DFT results

Formula  Symmetry  Case  experimental value  Functional  Remark  Result
BiSbSe3  -  sheet  -  DFT (PBE)  -  conduction band minimum below the vacuum level 5.02 eV
alpha-Zn3P2  P42/nmc  under biaxial strain of -2% in the (100) plane  unstrained Zn3P2 (P42/nmc): band gap = 1.5 eV  DFT (PBEsol)  doubtful: the gap is so narrow that the bands may be crossed or inverted  computed Eg (direct) 0.110 eV
Zn2MgO3  P-3m1  +4.5% (0001) biaxial strain, out-of-plane dimension fixed  -  DFT (PBEsol)  without LO-TO splitting  top zone-centre optical mode 499 cm⁻¹
Ge3Hf3N8  R3  -  -  DFT (PBEsol)  -  hole effective mass mh* harmonically averaged over directions 1.292 m_0
SiGe5N8  Pm  -  -  DFT (LDA)  -  ΔHf -0.64 eV atom⁻¹
rock-salt MgS  Fm-3m  under biaxial strain of +2% in the (001) plane  unstrained MgS (B1, Fm-3m): refractive index = 2.271 (at 589 nm); unstrained MgS (rock-salt, Fm-3m): electronic permittivity = 5.11  DFT (PBEsol)  -  lowest ω_opt(Γ) (< 0 if imaginary) 197.1 cm⁻¹; relative permittivity εr (electronic contribution, averaged over directions) 5.535; polarization-averaged long-wavelength refractive index 2.353; refractive index difference ne − no -0.016
rhombohedral Sb2Se3  -  -  Sb2Se3 (Pnma): bulk modulus = 30 GPa (powder, pressure-volume equation of state)  DFT (LDA)  -  bulk modulus 53 GPa
TiMn6Al3As3  P-6m2  -  -  TPSS  -  density of electronic states g(E) within roughly 0.4 eV on either side of the Fermi level 0.596 states/eV per atom; spin polarization P close to the Fermi level 6.20 %; largest single-site spin moment (m_max) 2.076 μB
Ge8S3Se5  C2/m  -  -  PW91  -  atomic volume 22.4 A^3/atom
Ge2Al2Te5  P-3m1  at 4 GPa  -  rev-vdW-DF2  -  unit-cell parameter a 4.015 Å; lattice parameter c 16.15 Å; ρ 6.166 g cm⁻³; mean distance to the closest neighbouring atom 2.810 Å; d_min(Al–first shell) 2.695 Å; d_max from Al to its first coordination shell 2.925 Å
MgO  -  +1.5% uniaxial strain parallel to [111]  -  DFT (LDA)  -  hole effective mass mh* harmonically averaged over directions 0.854 m_0; strain energy 2.095 meV/atom; stress along the uniaxial loading direction (positive for tension) 5.293 GPa
CaCH2O3Cl  C2/m  -2% biaxial strain in the (001) plane  -  SevenNet-l3i5 (machine-learned potential)  -  strain energy 4.036 meV/atom; average in-plane stress (σxx + σyy)/2 (tensile > 0) -2.653 GPa